r2SCAN+rVV10 gives Cr₅O₉Cl₆ (R3, #146) a cell volume per atom of 20 Å³ per atom.

GGA-PBE gives strontium nickel molybdate (Sr₂NiMoO₆) (I4/m, #87) a cell volume per atom of 12 Å³ per atom. Experimentally, it has a volume of 12.16 Å³/atom (diffraction).

GGA-PBE predicts that Fe₅B₂ (C2/c, #15) has a cell volume per atom of 10 Å³ per atom.

r2SCAN+rVV10 gives TlAuS₂ (P2/c, #13) a cell volume per atom of 25 Å³ per atom.

r2SCAN+rVV10 predicts that NaAg₃HfTe₄ (P-43m, #215) has a cell volume per atom of 32 Å³ per atom.

r²SCAN gives C1b MnRhSb a cell volume per atom of 19 Å³ per atom. In the lab, it shows a volume of 19.34 Å³/atom (diffraction).

r2SCAN+rVV10 predicts that TlCaBr3 (Cmcm) has a cell volume per atom of 32 Å³ per atom.

r²SCAN predicts that Na2OsSbO6 (C2/m) has a cell volume per atom of 11 Å³ per atom.